At the optB86b-vdW level, LiCu2 (P-3m1) shows a volume of 12.1 Å³ per atom. According to r2SCAN meta-GGA, LuNiGe₂ (No. 63) has a volume of 16.9 Å³ per atom. In experiments on LuNiGe2 (Immm), the volume is 16.95 Å³/atom (293 K, diffraction). At the r2SCAN meta-GGA level, CaNiAs (No. 187) shows a volume of 19.3 Å³ per atom. At the r2SCAN+rVV10 level, NaBeAs (No. 187) shows a volume of 18.8 Å³ per atom. Experiment gives NaBeAs (P63/mmc) a volume of 18.85 Å³/atom (diffraction). At the r2SCAN meta-GGA level, RbTaB₂O₆ (No. 46) shows a volume of 14.1 Å³ per atom. According to r2SCAN meta-GGA, Pt₅InP (No. 123) has a volume of 15.8 Å³ per atom. According to r2SCAN+D4, BiO(HCO2) (P21/m) has a volume of 11.8 Å³ per atom. At the r2SCAN+rVV10 level, Nb₂Se₃ (No. 11) shows a volume of 20.3 Å³ per atom. In the lab, Nb2Se3 (P21/m) shows a volume of 20.02 Å³/atom (diffraction). According to r2SCAN meta-GGA, Ca3Ni4Ga4 (I-43m) has a volume of 17.9 Å³ per atom. At the r2SCAN+rVV10 level, RbLiTlAsO₄ (No. 36) shows a volume of 16.3 Å³ per atom. According to r2SCAN meta-GGA, LaPa₃O₉ (No. 156) has a volume of 13.9 Å³ per atom. According to r2SCAN+rVV10, CdSb₂O₆ (No. 162) has a volume of 12.7 Å³ per atom. According to r2SCAN meta-GGA, Na₃SrNiGe (No. 11) has a volume of 30.2 Å³ per atom. At the r2SCAN+rVV10 level, rubidium lead trichloride (RbPbCl₃) (No. 63) shows a volume of 31.0 Å³ per atom. At the r2SCAN meta-GGA level, Na₉Li₁₆Lu₆Ir₅ (No. 25) shows a volume of 24.1 Å³ per atom. According to r2SCAN meta-GGA, YFeSi₂ (No. 11) has a volume of 16.2 Å³ per atom. At the GGA-PBE level, LiPtCu (No. 65) shows a volume of 13.2 Å³ per atom. At the r2SCAN+rVV10 level, tungsten oxytrichloride (WOCl₃) (No. 44) shows a volume of 22.4 Å³ per atom. At the r2SCAN+rVV10 level, vanadium antimonate (VSbO₄) (No. 15) shows a volume of 12.8 Å³ per atom. According to GGA-PBEsol, cubic barium zirconate (No. 221) has a volume of 14.6 Å³ per atom. As measured, it has a volume of 14.73 Å³/atom (diffraction). At the r2SCAN meta-GGA level, rock-salt cesium hydride shows a volume of 32.5 Å³ per atom. In the lab, it shows a volume of 32.40 Å³/atom (diffraction). At the r2SCAN+rVV10 level, K2NaInSb2 (Cmce) shows a volume of 33.3 Å³ per atom. At the r2SCAN meta-GGA level, M'-type lutetium tantalate shows a volume of 11.9 Å³ per atom. Measurements on it find a volume of 11.92 Å³/atom (diffraction). At the r2SCAN meta-GGA level, BaNi₂Ge₂ (No. 62) shows a volume of 20.6 Å³ per atom. According to r2SCAN meta-GGA, L12 TiPd3 (Pm-3m) has a volume of 14.9 Å³ per atom. Experiment gives it a volume of 13.94 Å³/atom (diffraction). At the r2SCAN+rVV10 level, Cu2ZrOI4 (Immm) shows a volume of 27.8 Å³ per atom. At the r2SCAN meta-GGA level, AuTl₂ (No. 140) shows a volume of 25.6 Å³ per atom. In the lab, it shows a volume of 24.60 Å³/atom (diffraction). At the GGA-PBEsol level, LuPd₂CdSb₂ (No. 115) shows a volume of 21.9 Å³ per atom. According to HSE06 hybrid DFT, delta-lithium aluminum oxide has a volume of 7.7 Å³ per atom. In experiments on LiAlO2 (P41212), the volume is 10.43 Å³/atom (345 K, diffraction). According to r2SCAN+rVV10, Y₂C₂HCl (No. 8) has a volume of 16.2 Å³ per atom. According to r2SCAN+rVV10, ammonia (NH₃) (No. 194) has a volume of 9.8 Å³ per atom. According to r2SCAN meta-GGA, TlInO₂ (No. 166) has a volume of 15.5 Å³ per atom.